DFT results

Y2PdGa (Fm-3m); r2SCAN+D3(BJ)-ATM; volume 22.0 Å³/atom
Ag8In3 (C2/m); MACE-MPA-0 (machine-learned potential); volume 19.1 Å³/atom
ScPdAuAg (I-4m2); r2SCAN+D3(BJ); volume 16.7 Å³/atom
LaY5Bi6 (C2/m); r²SCAN; volume 32.5 Å³/atom
Pd4AgSn (C2/m); PBEsol; volume 15.6 Å³/atom
Au3O4 (P21/c); r2SCAN+rVV10; volume 13.6 Å³/atom
TaTi3Si4 (Cmc21); HSE12s+SOC; volume 14.6 Å³/atom
CuAgGa2Se4 (I-4); HSE06; volume 23.6 Å³/atom
Cs4Sb2O5 (Cm); MACE-MPA-0+D3(BJ) (machine-learned potential); volume 27.3 Å³/atom
VCu5 (P2/m); MACE-MPA-0 (machine-learned potential); volume 12.5 Å³/atom
SrTiO3 (R-3); PET-OMat-S (machine-learned potential); volume 13.6 Å³/atom [observed: SrTiO3 (Pm-3m): volume 11.85 Å³/atom (diffraction)]
AgSeO3 (P-1); vdW-DF3-opt2; volume 16.1 Å³/atom